DFT results

A15 Zr3Au by rVV10 => a 5.561 Å [experimental value: a = 5.482 Å (A15)]
WCl4 (space group C2/m) by B3LYP => a 18.130 Å, b-axis length 6.558 Å, lattice constant c 11.978 Å, angle between the a and c axes 131.51 ° [experimental value: a = 11.782, b = 6.475, c = 8.062 Å (single crystal, single-crystal X-ray diffraction, on the paper's own axes)]
C15 Laves phase CeIr2 by OFR2 => a 7.543 Å [experimental value: a = 7.571 Å (C15 Cu2Mg type)]
RuIn3 (space group P42/mnm) by revPBE => a 7.132 Å, lattice constant c 7.417 Å [experimental value: a = 7.003, c = 7.247 Å (diffraction)]
orthorhombic RTP (space group No. 33) by RPBE => a 13.320 Å, b-axis length 6.687 Å, lattice constant c 10.777 Å [experimental value: a = 12.963, b = 6.503, c = 10.562 Å (293 K, diffraction, on the paper's own axes)]
orthorhombic LaNi12B6 (space group No. 36) by rVV10 => a 9.661 Å, b-axis length 7.451 Å, lattice constant c 11.152 Å [experimental value: a = 9.598, b = 7.414, c = 11.075 Å (diffraction, on the paper's own axes)]
CsSmCdSe3 (space group Cmcm) by PBE+D3 => a 4.292 Å, b-axis length 15.846 Å, lattice constant c 11.175 Å [experimental value: a = 4.3, b = 15.779, c = 11.201 Å (153 K, diffraction, on the paper's own axes)]
cubic trihafnium tetranitride by B3LYP => a 6.791 Å [experimental value: a = 6.701 Å (Th3P4 type)]